HSEsol gives the (11-20) Pb5S3SeTe surface [No. 160] (6.4 Å thin film) a calculated energy band gap of 0.96 eV.

DFT-PBEsol gives an isolated sheet of W2MoTe2S2Se2 an E_vac − E_CBM of 3.59 eV.

DFT-PBE gives the (010) surface of HfTiSi2 [P21/m] (5.6 Å film) an average distance from each atom to its closest neighbor of 2.497 Å, a slab thickness between the outermost nuclei of 3.964 Å and a minimum distance between any two atoms of 2.392 Å.

PET-MAD-S 1.6 (machine-learned potential) predicts that ordered Hf0.6Ti0.4N [No. 12] has an incompressibility of 229 GPa.

DFT (LDA) gives Fe2AsCl [No. 99] a calculated energy band gap of 0.00 eV.

DFT-PBE gives the (010) TiSi surface [No. 65] (4.2 Å thin film) a density of electronic states g(E) within roughly 0.2 eV on either side of the Fermi level of 0.569 states/eV per atom.

PBE+D3(BJ) predicts that TiMoWReS8 [Pmm2] has a calculated energy band gap of 0.00 eV.

DFT-PBEsol gives CuInO2 [No. 160] a density of electronic states g(E) within roughly 0.2 eV on either side of the Fermi level of 0.402 states/eV per atom and an avg. Fermi velocity vF of 1.865 10⁵ m/s.

PET-OMat-S (machine-learned potential) predicts that the (110) beta-Y2Si2O7 surface [No. 12] (5.4 Å thin film) has a surface energy σ of 1.01 J m⁻².

DFT-PBE predicts that Nb2WO8 [No. 65] has an E_form of -2.48 eV atom⁻¹.

DFT-PBEsol gives the (100) monoclinic GaAlO3 surface [No. 12] (5.9 Å thin film) an E_vac − E_CBM of 4.03 eV.

DFT-PBEsol predicts that a fluorine-on-hydrogen substitution (next to 2 Ga, 2 H and 1 Zr) in ZrGaH3 [No. 15] (1 out of 18) (remark: doubtful) has a unit-cell edge length b of 10.72 Å.

DFT-PBEsol predicts that the (11-20) CoAl2 surface [No. 164] (5.5 Å thin film) has a density of electronic states g(E) within roughly 0.2 eV on either side of the Fermi level of 0.892 states/eV per atom, a spin polarization near EF of -31.22 % and a highest spin moment of any atom of 1.087 μB.

HSE06@PBE gives the (001) scheelite-type PbWO4 surface [No. 88] (9.2 Å thin film) a calculated energy band gap of 4.69 eV. In experiments on bulk PbWO4 (I41/a), the band gap is 4.7 eV (thermoluminescence and photocurrent).

DFT-r2SCAN gives CoPt2Cu [No. 47] a density of electronic states g(E) within roughly 0.4 eV on either side of the Fermi level of 0.600 states/eV per atom, a spin polarization near EF of -39.47 % and a highest spin moment of any atom of 2.181 μB.

DFT-r2SCAN predicts that the (110) surface of B2 CoAl [Pm-3m] (12.0 Å film) has a surface energy σ of 2.43 J m⁻².